DFT results

Calculations on Hf3Ge3N8 (R-3m, rhombohedral) with MACE-MPA-0 (machine-learned potential) yield a C44 of 85.17 GPa, a Voigt-Reuss-Hill Poisson ratio ν_VRH of 0.276, a longitudinal wave speed c_L in a polycrystal of 6.441 km s⁻¹, a transverse wave speed c_T in a polycrystalline solid of 3.584 km s⁻¹ and a θ_D from elastic constants of 520.9 K.

Calculations on VSiO4 (I4_1md, tetragonal) with MACE-MPA-0 (machine-learned potential) yield a C44 of 139.5 GPa, a Voigt-Reuss-Hill Poisson ratio ν_VRH of 0.278, a longitudinal wave speed c_L in a polycrystal of 9.840 km s⁻¹, a transverse wave speed c_T in a polycrystalline solid of 5.453 km s⁻¹ and a θ_D from elastic constants of 865.2 K.

With r2SCAN meta-GGA, we obtain for L12 TiPt3 (Pm-3m) a C44 of 146.9 GPa, a Voigt-Reuss-Hill Poisson ratio ν_VRH of 0.300, a longitudinal wave speed c_L in a polycrystal of 4.891 km s⁻¹, a transverse wave speed c_T in a polycrystalline solid of 2.612 km s⁻¹ and a θ_D from elastic constants of 351.7 K.

Calculations on Pb2TeS (P4/mmm, tetragonal) with DFT (PBEsol) yield a C44 of 15.02 GPa, a Voigt-Reuss-Hill Poisson ratio ν_VRH of 0.260, a longitudinal wave speed c_L in a polycrystal of 3.344 km s⁻¹, a transverse wave speed c_T in a polycrystalline solid of 1.905 km s⁻¹ and a θ_D from elastic constants of 202.0 K.

Calculations on Sc2GaAlN4 (P3m1) with MACE-MPA-0 (machine-learned potential) yield a C44 of 52.63 GPa.

Calculations on Hg5S3Se2 (I-4m2) (on the lattice of Cd5S3Se2) with PET-OMat-S (machine-learned potential) yield a C44 of 23.59 GPa, a Voigt-Reuss-Hill Poisson ratio ν_VRH of 0.368, a longitudinal wave speed c_L in a polycrystal of 3.120 km s⁻¹, a transverse wave speed c_T in a polycrystalline solid of 1.424 km s⁻¹ and a θ_D from elastic constants of 158.1 K.

Calculations on In2AuP3 (P3m1) with PET-OMAD-S (machine-learned potential) yield a C44 of 9.08 GPa.

With Tersoff (force field), we obtain for 4H-Ge (P6_3/mmc, hexagonal) (started as P63/mmc) a C44 of 53.63 GPa, a Voigt-Reuss-Hill Poisson ratio ν_VRH of 0.195, a theoretical Vickers hardness (H_v, empirical model) of 8.769 GPa, a longitudinal wave speed c_L in a polycrystal of 5.362 km s⁻¹, a transverse wave speed c_T in a polycrystalline solid of 3.301 km s⁻¹ and a θ_D from elastic constants of 383.4 K. In experiments on Ge (Fd-3m), the microindentation hardness is 7.644 GPa, the longitudinal speed of sound is 5400 m/s, or 5.4 km/s and the transverse speed of sound is 3.26 km/s. In experiments on Ge (diamond cubic, Fd-3m), the Poisson's ratio is 0.278 (125 to 375 K). In experiments on Ge (diamond type, Fd-3m), the Debye temperature is 360 K.

With MACE-MPA-0 (machine-learned potential), we obtain for Bi2CoAlO6 (P4/mmm, tetragonal) a C44 of 88.68 GPa, a Voigt-Reuss-Hill Poisson ratio ν_VRH of 0.251, a longitudinal wave speed c_L in a polycrystal of 5.339 km s⁻¹, a transverse wave speed c_T in a polycrystalline solid of 3.077 km s⁻¹ and a θ_D from elastic constants of 455.6 K.

Calculations on fcc Cu with DFT (PBEsol) yield a C44 of 92.13 GPa, a Voigt-Reuss-Hill Poisson ratio ν_VRH of 0.341, a longitudinal wave speed c_L in a polycrystal of 5.122 km s⁻¹, a transverse wave speed c_T in a polycrystalline solid of 2.515 km s⁻¹ and a θ_D from elastic constants of 374.2 K. In experiments on Cu (Fm-3m), the C44 is 75.4 GPa (single crystal, 298 K, adiabatic), the Poisson's ratio is 0.36 (>99.95% purity), the longitudinal speed of sound is 4760 m/s (298 K, annealed), the transverse speed of sound is 2270 m/s (298 K, rolled) and the Debye temperature is 343 K (compiled low-temperature limit).

Calculations on CuAu-I ordered InGaAs2 (P-4m2, tetragonal) with MACE-MPA-0 (machine-learned potential) yield a C44 of 36.39 GPa, a Voigt-Reuss-Hill Poisson ratio ν_VRH of 0.307, a theoretical Vickers hardness (H_v, empirical model) of 3.713 GPa, a longitudinal wave speed c_L in a polycrystal of 4.131 km s⁻¹, a transverse wave speed c_T in a polycrystalline solid of 2.178 km s⁻¹ and a θ_D from elastic constants of 242.3 K.

Calculations on GaAlBi2 (P-4m2) with DFT (PBE) (remark: doubtful) yield a C44 of 26.60 GPa, a Voigt-Reuss-Hill Poisson ratio ν_VRH of 0.261, a longitudinal wave speed c_L in a polycrystal of 3.213 km s⁻¹, a transverse wave speed c_T in a polycrystalline solid of 1.828 km s⁻¹ and a θ_D from elastic constants of 187.7 K.